First-principles data

formula  symmetry  system  method  remark  result  experiment
CdHgZn2Te2Se2  P2  -  GGA-PBEsol  doubtful: the gap is so narrow that the bands may be inverted  electron effective mass m* 0.03 m₀  -
Pt3Se4Te2  P3m1  +1.6% uniaxial strain along [11-20]  rVV10  without LO-TO splitting  ω$_{max}$(Γ) 195 cm^-1  -
Rb4HCl2Br  P2/m  -1% uniaxial strain along [100]  GGA-PBEsol  -  min. optical phonon freq. at Γ (imag. as negative) 35.87 cm^-1  -
Be$_2$CdZnSe$_4$  R3m  -  r2SCAN+D4  -  electron effective mass m* 0.18 m₀  -
SnHfO$_3$  R3m  -  LAK  -  enthalpy of formation -2.85 eV/atom  -
AgNi$_2$VS$_4$  P$\bar{4}$2m  uniaxial [110] strain of -1.2%  HSE  -  volume per atom 22.0 A^3/atom  -
NiAs$_2$  C2/c  -  GGA-PBEsol  -  volume per atom 17.1 A^3/atom  NiAs2 (Pnnm): volume 16.29 Å³/atom (diffraction)
SrCu  R$\bar{3}$m  uniaxial [0001] strain of -1%  r²SCAN  -  min. optical phonon freq. at Γ (imag. as negative) 69.34 cm^-1  -
HfTeCl2  R3m  -  rev-vdW-DF2  -  volume per atom 22.5 A^3/atom  -
Cs2Mg2AsSb  P4mm  -  GGA-PBEsol  -  enthalpy of formation -0.63 eV/atom  -
GaB3Sb2As2  Cm  +2% uniaxial strain along [010], other dimensions held  r²SCAN  -  mean nearest-neighbour distance 2.203 angstrom; shortest B nearest-neighbour distance 2.108 angstrom; longest B–neighbour distance in the first coordination sphere 2.391 angstrom  -
GaSbNP  P3m1  -  LDA  -  enthalpy of formation 0.07 eV/atom  -
Au2CdGeSe2Te2  Fmm2  -  r²SCAN  -  DOS within ~0.2 eV of E$_F$ 0.069 states/eV per atom  -
Sr$_2$ScNbO$_6$  R$\bar{3}$  -  HSE  without LO-TO splitting  ω$_{max}$(Γ) 836 cm^-1  -
CaPb$_2$F$_6$  Immm  lattice parameters set to SrPb$_2$F$_6$ values  HSE  -  calculated band gap E$_g$ 5.80 eV  -
Co$_4$Ni$_5$PtCu$_2$  I4/mmm  -  GGA-PBEsol  -  bulk elastic modulus 225 GPa  -
CaSc$_2$ZrO$_6$  R3  at 7.5 gigapascals  GGA-PBEsol  -  static dielectric constant ε$_0$ 16.6  -
LaIrCo$_2$  R$\bar{3}$m  lattice parameters set to LaFeCo$_2$ values  HSE  -  DOS within ~0.2 eV of E$_F$ 0.345 states/eV per atom; spin polarization around the Fermi energy 4.33 %; largest local magnetic moment (spin contribution) 2.076 μ_B  -
Tl$_2$HgSiSe$_4$  I$\bar{4}$2m  -  HISS+SOC  -  calculated band gap E$_g$ 1.38 eV  -
Sc$_2$AlN$_3$  P$\bar{3}$m1  biaxially strained by +0.8% in the (0001) plane  GGA-PBEsol  -  volume per atom 10.3 A^3/atom  -
Sc$_3$NiGa$_3$Ge$_2$  P$\bar{6}$2m  -  SevenNet-0 (machine-learned potential)  -  enthalpy of formation -0.73 eV/atom  -
HgCd3Se4  P-43m  -  GGA-PBEsol  without LO-TO splitting  ω$_{max}$(Γ) 182 cm^-1  -
Ga$_4$SnSb$_2$Te  I$\bar{4}$2m  at 2 gigapascals  PET-OMat-S (machine-learned potential)  without LO-TO splitting  ω$_{max}$(Γ) 235 cm^-1  -
ScCo$_4$Zn  F$\bar{4}$3m  uniaxial [111] strain of +3%  GGA-PBEsol  -  magnetic moment 0.74 μB per atom  -